Formula & Space group & Case & Theory & Remark & Result & measured \\
\hline
lead sulphite (PbSO$_3$) & P2$_1$/m & - & r²SCAN+rVV10 & - & formation enthalpy -1.45 eV/atom & PbSO3 (phase not stated): formation enthalpy = -669.9 kJ/mol (298 K) \\
ScSiV & P4/nmm & - & r2SCAN & - & formation enthalpy -0.69 eV/atom & - \\
As$_3$Ga$_5$Te$_3$ & P31m & - & PBE & - & theoretical smallest direct band-gap energy E$_g$,dir 0.50 eV & - \\
AcBiO$_6$Ra$_2$ & Fm$\bar{3}$m & - & HSE06 & - & net magnetization 0.00 Bohr magnetons per atom & - \\
AlMn$_3$O$_8$Rb & R$\bar{3}$m & compare: structure & BEEF-vdW & - & E$_f$ (BEEF-vdW) -2.029 eV/atom; formation energy uncertainty from the BEEF-vdW ensemble 0.246 eV/atom; ensemble spread of the energy difference from the lower-energy structure in the trial report 52 meV/atom; ensemble probability of being more stable than the lower-energy structure reported in its trial 53 % & - \\
Ca$_3$CoFe$_4$O$_{12}$ & I4$_1$/acd & - & r²SCAN+U & - & cell volume per atom 11.7 Å³/atom & - \\
IrO2F2 & Fdd2 & - & r2SCAN & the magnetic order is undecided & largest site-resolved magnetic moment 0.27 μ_B; saturation magnetic polarisation J$_s$ 0.00 T; magnitude of the spin polarization at the Fermi level 0.0 %; energy of the lowest non-ferromagnetic order relative to the ferromagnetic state -2 meV per magnetic atom & - \\
ThRhAs & P63mc & - & r2SCAN & - & cell volume per atom 20.9 Å³/atom & - \\
Sr2Rh3Ga & P63/mmc & - & r2SCAN & - & cell volume per atom 19.3 Å³/atom & - \\
CdZr$_2$ (103) surface & I4/mmm & - & r2SCAN & - & surface energy γ 1.51 J m-2 & - \\
CuO & P42/m & - & r²SCAN+rVV10 & - & net magnetization 0.25 Bohr magnetons per atom & - \\
elpasolite Cs$_2$F$_6$KV & - & - & r²SCAN+U & - & bulk modulus B 40 GPa & - \\
KCu2VSe4 & Ama2 & - & PBE & - & net magnetization 0.00 Bohr magnetons per atom & - \\
BaPt3Al2 & P6/mmm & - & PBE & - & formation enthalpy -0.96 eV/atom & - \\
Sr2FeGaO5 & Ima2 & - & PBEsol & - & cell volume per atom 12.9 Å³/atom & - \\
β-N$_2$SZr$_2$ & - & - & HSE06 & - & theoretical bandgap 1.43 eV & N2SZr2 (P63/mmc): optical gap = 2.9 eV (film, nanostructure, 99 nm, ellipsometry) \\